| Formula | Space group | System | Theory | Result | measured |
|---|---|---|---|---|---|
| Rh2O3(II)-type Fe2O3 | Pbcn | +1% uniaxial strain along [100] | PET-OMat-S (machine-learned potential) | average volume per atom 10.3 Å³ per atom | unstrained Fe2O3 (R-3c): volume 10.06 Å³/atom (diffraction) |
| Y2AgZn4Ga3 | P-4m2 | - | r²SCAN | ΔH_f -0.46 eV per atom | - |
| C7H7FN2S | No. 2 | under 2 GPa pressure | HSEsol | computed electronic band gap 4.14 eV | - |
| AlLu4Mg3 | No. 123 | - | HSE06 | frequency of the lowest Γ-point optical mode (negative values denote imaginary frequencies) 58.42 cm-1 | - |